compound, symmetry, case, method, remark, result, observed
Pb2TeSe, Pmc21, -, rev-vdW-DF2, -, theoretical density 7.973 g/cc; nearest-neighbor distance averaged over all atoms 3.055 angstrom; a-axis length 4.487 angstrom; b lattice parameter 4.491 angstrom; unit-cell edge length c 12.84 angstrom; average distance from the Pb site to its 3 nearest neighbors 3.119 angstrom, -
AuIn2, Fm-3m, -, MACE-MPA-0 (machine-learned potential), -, volume per atom 25.0 Å³ per atom, volume 22.91 Å³/atom (diffraction)
WMoTe4, C2/m, "ε_[001] = +1.6%, uniaxial", rev-vdW-DF2, -, a-axis length 28.75 angstrom; b lattice parameter 3.525 angstrom; unit-cell edge length c 6.223 angstrom; theoretical density 8.525 g/cc; nearest-neighbor distance averaged over all atoms 2.734 angstrom; smallest first-neighbour distance of molybdenum 2.732 angstrom, -
YFe2B2, I4/mmm, under biaxial strain of -4.5% in the (100) plane, MACE-MPA-0 (machine-learned potential), -, volume per atom 11.6 Å³ per atom, -
Ge9Si7, Cm, -, AM05, -, enthalpy of formation 0.02 eV per atom, -
HfZrMo4N6, R3, -, PET-OMat-S (machine-learned potential), without LO-TO splitting, top zone-centre optical mode 561 cm-1, -
Ge4SeTe3, C2/m, pressurized to 2 GPa, LDA, -, volume per atom 23.6 Å³ per atom, -
rock-salt LaN, Fm-3m, +1% biaxial strain in the (001) plane, PBEsol+SOC, -, energy relative to the unstrained structure 2.350 meV per atom; ⟨σ∥⟩ (tension positive) 2.200 GPa, -
In3Mn3V2O14, P31m, -, r²SCAN, -, net spin moment 0.55 μB/atom, -
RhAl3, Pm-3m, -, PET-MAD-S 1.6 (machine-learned potential), without LO-TO splitting, top zone-centre optical mode 392 cm-1, -
cobalt gallate, Fd-3m, "ε_[110] = +1%, uniaxial", GGA-PBE, -, computed lowest direct band-gap energy E_dir 0.955 eV, -
NbSi, Cmmm, -, GGA-PBE, -, average DOS within approximately ±0.2 eV of the Fermi level 0.522 states/eV per atom; mean carrier speed at the Fermi energy 7.175 10⁵ m/s, -
CdZn3O4, Cm, under biaxial strain of +3.6% in the (001) plane, PET-OMat-S (machine-learned potential), -, energy relative to the unstrained structure 15.20 meV per atom; ⟨σ∥⟩ (tension positive) 4.858 GPa, -
In2MnF4, I4/mmm, -, LDA+U, -, largest atomic spin magnetic moment 4.192 μ_B, -
MnFe2Pt4Ni5, P4mm, "uniaxial strain ∥ [001]: +3%, transverse dimensions constant", GGA-PBEsol, -, average DOS within approximately ±0.4 eV of the Fermi level 0.896 states/eV per atom; spin polarization near the Fermi level -35.51 %; largest atomic spin magnetic moment 3.495 μ_B; uniaxial normal stress (compression negative) 8.207 GPa, -
Au3Cu5Sb8, P-3m1, under biaxial strain of +2% in the (0001) plane, MACE-MPA-0 (machine-learned potential), -, energy relative to the unstrained structure 6.230 meV per atom; ⟨σ∥⟩ (tension positive) 2.321 GPa, -
aluminium arsenide, -, [001]–[110] shear strain: +4.5%, GGA-PBE, -, me* 0.32 m0, "unstrained AlAs (zincblende, F-43m): electron mass 0.35 m_e (300 K)"
BiInS3, P21/m, -, GGA-PBE, -, computed lowest direct band-gap energy E_dir 1.592 eV, "BiInS3 (Pnma): band gap 1.3 eV (film, 500 nm, optical absorption)"
Sn4S3Te, R-3m, -, r²SCAN, -, enthalpy of formation -0.36 eV per atom, -
TiNbN2, P321, -, GGA-PBEsol, -, volume per atom 10.7 Å³ per atom, -
HfZrSi4, P2/c, -, GGA-PBE, -, volume per atom 16.4 Å³ per atom, -
In7GaP4As4, Pmm2, under biaxial strain of +1.6% in the (001) plane, GGA-PBE, -, longest As bond length in the first coordination shell 2.683 angstrom; perpendicular strain ε⊥ along the (001) normal -1.766 %, -
KLiMn3O6, C2, pressurized to 4 GPa, GGA-PBEsol, -, volume per atom 11.0 Å³ per atom, -
SnSiO4, Pc, under biaxial strain of -2% in the (001) plane, TPSS, -, energy relative to the unstrained structure 3.512 meV per atom; ⟨σ∥⟩ (tension positive) -1.519 GPa, -